{"formula": "PbCrNbO6", "sg": "P-31c", "xc": "r²SCAN+U", "V/N [Å^3/atom]": 12}
{"formula": "Ba3Zn", "sg": "Pnma", "xc": "DFT (r2SCAN)", "V/N [Å^3/atom]": 51}
{"formula": "C6H7O2P", "sg": "Pna21, #33", "xc": "r²SCAN+rVV10", "V/N [Å^3/atom]": 10}
{"formula": "GaCo5Mn4", "sg": "P4/mmm, #123", "xc": "DFT (r2SCAN)", "V/N [Å^3/atom]": 12}
{"formula": "BiMg3Sb", "sg": "P-1, #2", "xc": "r²SCAN+rVV10", "V/N [Å^3/atom]": 30}
{"formula": "C5H5NIBr", "sg": "P-1, #2", "xc": "r²SCAN+rVV10", "V/N [Å^3/atom]": 14, "measured": "volume 14.92 Å³/atom (295 K, diffraction)"}
{"formula": "SnNi4Ca", "sg": "F-43m, #216", "xc": "DFT (r2SCAN)", "V/N [Å^3/atom]": 14}
{"formula": "BiRhY", "sg": "F-43m, #216", "xc": "DFT (r2SCAN)", "V/N [Å^3/atom]": 24}